DFT results

* CaMgO2 (space group Pmmn), +1.6% biaxial strain in the (001) plane: AM05 average volume per atom 12.0 Å3/atom
* Ag2SiSe3 (space group P2_1/c), uniaxial strain ∥ [010]: -3.6%: r2SCAN50 calculated min. direct gap 4.492 eV
* SnGeSi (space group C2/m), -0.8% biaxial strain in the (100) plane: DFT-LDA strain energy E_s 1.509 meV/atom, mean in-plane normal stress in the tension-positive convention -1.246 GPa
* CaCd2As2 (space group P-3m1): DFT-LDA average volume per atom 22.6 Å3/atom; vs experimental value: volume 23.99 Å³/atom (diffraction)
* Na2TlInF6 (space group R3): DFT (PBEsol) G_Hill 12.54 GPa, Hill-averaged Young's modulus 33.39 GPa, c11 54.54 GPa, c12 28.75 GPa, c13 22.89 GPa
* NbWAlCu (space group Pmm2): PET-OMat-S (machine-learned potential) average volume per atom 15.5 Å3/atom
* Sr2MgZn (space group P4/mmm), +3.38% shear strain between [100] and [001]: MN15-L average DOS within approximately ±0.2 eV of the Fermi level 0.859 states/eV per atom, mean Fermi speed 3.901 10⁵ m/s
* CaCu3B2 (space group P6/mmm): HSE06 hybrid DFT average DOS within approximately ±0.2 eV of the Fermi level 0.461 states/eV per atom
* Y3Ag (space group P4/mmm): optB86b-vdW average DOS within approximately ±0.4 eV of the Fermi level 1.371 states/eV per atom
* Hf2Nb2CN3 (space group Pmmm), keeping the Hf2Zr2CN3 lattice: DFT (PBEsol) mean nearest-neighbour distance 2.246 Å, average Nb-site bond length (6 nearest neighbors) 2.278 Å
* Sc3Hf2AlRh6 (space group Immm), (010) plane strained biaxially by -3.6%: DFT-LDA average DOS within approximately ±0.4 eV of the Fermi level 0.520 states/eV per atom
* CaPdAuAg (space group I-4m2): DFT (PBEsol) resistivity ρ at 300 K 6.0 micro-ohm cm
* MgHg2ZnTe4 (space group R3m): TASK electron effective mass 0.07 m₀
* Ga3BiSe4Te2 (space group Cm): r2SCAN+rVV10 average Ga-site bond length (6 nearest neighbors) 2.926 Å
* calcium titanate-type MgAl2O4: r2SCAN meta-GGA (remark: without LO-TO splitting) highest optical phonon frequency at Γ 807 cm⁻¹; vs experimental value: MgAl2O4 (cubic spinel, Fd-3m): highest zone-centre phonon 782 cm⁻¹ (single crystal, Raman spectroscopy)
* tetradymite-type Sb2SeTe2, under 4 GPa: PBEsol+D3(BJ)-ATM average volume per atom 26.5 Å3/atom; vs experimental value: Sb2SeTe2 (R-3m) at ambient pressure: volume 30.32 Å³/atom (302 K, diffraction)
* In6WO12 (space group R-3), +3% (0001) biaxial strain, out-of-plane dimension fixed: DFT (PBEsol) wavenumber of the lowest-lying optical phonon at the Brillouin zone centre (negative if imaginary) 56.69 cm⁻¹, average electronic part of the relative permittivity 5.680, polarization-averaged long-wavelength refractive index 2.383, extraordinary minus ordinary refractive index -0.052
* Cu3Au-type Pt3Cd, (001) plane strained biaxially by -1.6%: r2SCAN meta-GGA (remark: without LO-TO splitting) highest optical phonon frequency at Γ 194 cm⁻¹
* MgSc2GeO6 (space group R3): r2SCAN meta-GGA (remark: doubtful) harmonic average of the effective mass of holes over crystal directions 2.346 m₀
* Na2LiWO3F3 (space group R3): r2SCAN meta-GGA low-frequency dielectric constant 7.1
* Sr2GeO4 (space group Ama2), (010) plane strained biaxially by -3%: r2SCAN meta-GGA calculated min. direct gap 3.891 eV
* Hf2Zr2CN3 (space group Cmmm): DFT (PBEsol) (remark: without LO-TO splitting) highest optical phonon frequency at Γ 627 cm⁻¹
* BeHg3S2Se2 (space group Fmm2), (001) plane strained biaxially by -2%: DFT (PBEsol) average volume per atom 23.1 Å3/atom
* akimotoite (MgSiO3) (space group R-3): DFT-LDA formation energy from the elements -3.10 eV/atom; vs experimental value: formation enthalpy -1486.6 kJ/mol (ilmenite, 298.15 K)